Crystal	Space group	System	Theory	Remark	Result	measured
InGaBP3	No. 156	-	DFT (PBEsol)	without LO-TO splitting	top optical phonon 721 cm⁻¹	-
β-brass (CuZn)	Pm-3m	-2% biaxial strain in the (111) plane	DFT (PBEsol)	-	lattice constant a 2.882 Å; density 8.951 g/cm³; mean distance to the nearest neighbour 2.478 Å; shortest distance from Cu to its first shell of neighbours 2.478 Å; longest distance from Cu to its first shell of neighbours 2.550 Å; strain normal to the (111) plane 1.220 %	unstrained CuZn (zhanghengite, Pm-3m): density 8.32 g/cm³ (calculated from X-ray cell); unstrained CuZn (Pm-3m): a = 2.959 Å (quoted from ICSD)
PdCuSn2	P-3m1	-	optB86b-vdW	-	density of states within about 0.2 eV of the Fermi level 0.342 states/eV per atom; mean Fermi velocity 10.04 10⁵ m/s	-
rock-salt strontium sulfide	-	+3.6% biaxial strain in the (001) plane	PET-MAD-S 1.6 (machine-learned potential)	-	energy relative to the unstrained cell 25.95 meV/atom; mean in-plane stress, positive in tension 3.811 GPa	-
Al3Cu	No. 221	-	DFT (PBEsol)	-	density of states within about 0.2 eV of the Fermi level 0.359 states/eV per atom; mean Fermi velocity 12.13 10⁵ m/s; shear modulus (Hill average) 39.61 GPa; Young's modulus (Hill average) 105.1 GPa; elastic constant C11 177.6 GPa; elastic constant C12 62.18 GPa	-
Zn2CaSb2	No. 164	-	r2SCAN+D4	-	volume 25.1 Å³ per atom	volume 25.50 Å³/atom (diffraction)
AuGa2	Fm-3m	at 5 GPa	DFT (PBEsol)	-	resistivity at 300 K 8.5 μΩ cm	AuGa2 (Fm-3m) at ambient pressure: resistivity 12.9 μΩ cm (293 K, quoted from Jan and Pearson)
Ga2PSb	No. 166	-	DFT (PBEsol)	-	resistivity at 300 K 22.7 μΩ cm	-
rock-salt silver chloride	-	at 6 GPa	DFT (PBEsol)	-	mean electron mass 0.25 electron masses	AgCl (Fm-3m) at ambient pressure: electron mass 0.302 m_e
NiAgIr2	P4/mmm	-	DFT (PBEsol)	-	density of states within about 0.2 eV of the Fermi level 1.403 states/eV per atom; shear modulus (Hill average) 95.72 GPa; Young's modulus (Hill average) 255.8 GPa; elastic constant C11 380.9 GPa; elastic constant C12 225.5 GPa; elastic constant C13 211.8 GPa	-
Ti2CGe MAX phase	P63/mmc	+1.5% uniaxial strain along [0001]	DFT (r2SCAN)	-	volume 13.4 Å³ per atom	-
cubic boron arsenide	No. 216	+1% biaxial strain in the (001) plane	DFT (PBEsol)	-	mean electron mass 0.30 electron masses	-
hexagonal nickel selenide	-	-	HSE03	-	calculated band gap 0.00 eV	-
hcp lanthanum	No. 194	-	AM05	-	density of states within about 0.2 eV of the Fermi level 1.836 states/eV per atom; mean Fermi velocity 3.345 10⁵ m/s	-
strontiofluorite (strontium fluoride)	-	at 6 GPa	PET-OMAD-S (machine-learned potential)	without LO-TO splitting	top optical phonon 316 cm⁻¹	SrF2 (fluorite, Fm-3m) at ambient pressure: highest zone-centre phonon 383 cm⁻¹ (300 K)
LaPt2B2C	I4/mmm	-	DFT (r2SCAN)	-	resistivity times mean free path, ρλ (along c) 10.86 10⁻¹⁶ Ω m²	-
AuK2P	No. 63	-	DFT (PBEsol)	-	bulk modulus 25 GPa	-
hexagonal diamond silicon	-	-	DFT (PBEsol)	-	volume 20.0 Å³ per atom	Si (Fd-3m): volume 20.02 Å³/atom (diffraction)
c-boron phosphide	-	+1.5% biaxial strain in the (001) plane	DFT (PBEsol)	without LO-TO splitting	top optical phonon 794 cm⁻¹	unstrained BP (zinc blende, F-43m): highest zone-centre phonon 794 cm⁻¹ (300 K, Raman scattering)
hcp Ag	P63/mmc	+3% uniaxial strain along [1-100]	DFT (PBEsol)	doubtful	energy relative to the unstrained cell 4.558 meV/atom	-
MoSi2C3	No. 156	-	DFT (PBE)	-	density of states within about 0.2 eV of the Fermi level 0.238 states/eV per atom	-
CuIr	No. 187	-	DFT (PBEsol)	-	elastic constant C13 158.1 GPa; elastic constant C33 400.0 GPa; elastic constant C44 62.84 GPa; Drude plasma energy (mean over directions) 6.026 eV; Drude plasma energy (in the basal plane) 6.675 eV; Drude plasma energy (along c) 4.454 eV	-
GaBP2	No. 156	-	PBEsol on HSE06 bands + SOC	-	electron mobility at 300 K (mean over directions) 471.1 cm²/(V s); electron mobility at 300 K (in the basal plane) 465.7 cm²/(V s); electron mobility at 300 K (along c) 481.9 cm²/(V s); electron mobility at 300 K (in the strained plane, on average) 465.7 cm²/(V s); electron mobility at 300 K (normal to the strained plane) 481.9 cm²/(V s); hole mobility at 300 K (mean over directions) 634.3 cm²/(V s)	-
Rh2CuAl	P4/mmm	on the lattice of Pt2CuAl	DFT (PBEsol)	-	density of states within about 0.2 eV of the Fermi level 1.214 states/eV per atom; mean Fermi velocity 2.732 10⁵ m/s	-
lithium bifluoride	No. 166	-	DFT (PBE)	-	shear modulus (Hill average) 20.25 GPa; Young's modulus (Hill average) 53.11 GPa; elastic constant C11 65.00 GPa; elastic constant C12 21.11 GPa; elastic constant C13 26.13 GPa	-
B2 RuTi	No. 221	at 3 GPa	DFT (r2SCAN)	without LO-TO splitting	top optical phonon 236 cm⁻¹	-
white tin (tin)	-	-	DFT (LDA)	-	resistivity times mean free path, ρλ (in the basal plane) 7.766 10⁻¹⁶ Ω m²; resistivity times mean free path, ρλ (along c) 9.283 10⁻¹⁶ Ω m²	-
zinc-blende SiGe	F-43m	at 0.5 GPa	DFT (PBEsol)	-	lattice constant a 5.546 Å; density 3.921 g/cm³; mean distance to the nearest neighbour 2.402 Å; shortest distance from Si to its first shell of neighbours 2.402 Å; longest distance from Si to its first shell of neighbours 2.402 Å; change in volume -0.596 %	-
AlInSb2	No. 115	-	DFT (LDA)	-	energy of formation -0.12 eV per atom	-
lithium borocarbide	No. 194	at 3 GPa	PBE+D3	-	volume 7.4 Å³ per atom	-
InAg2Au	No. 187	-	DFT (PBEsol)	doubtful	density of states within about 0.2 eV of the Fermi level 0.309 states/eV per atom; mean Fermi velocity 8.687 10⁵ m/s	-
B2PSb	No. 160	+1.5% uniaxial strain along [0001]	DFT (PBEsol)	doubtful: the gap is so narrow that the bands may be inverted	hole mass (harmonic mean over directions) 0.257 m_e	-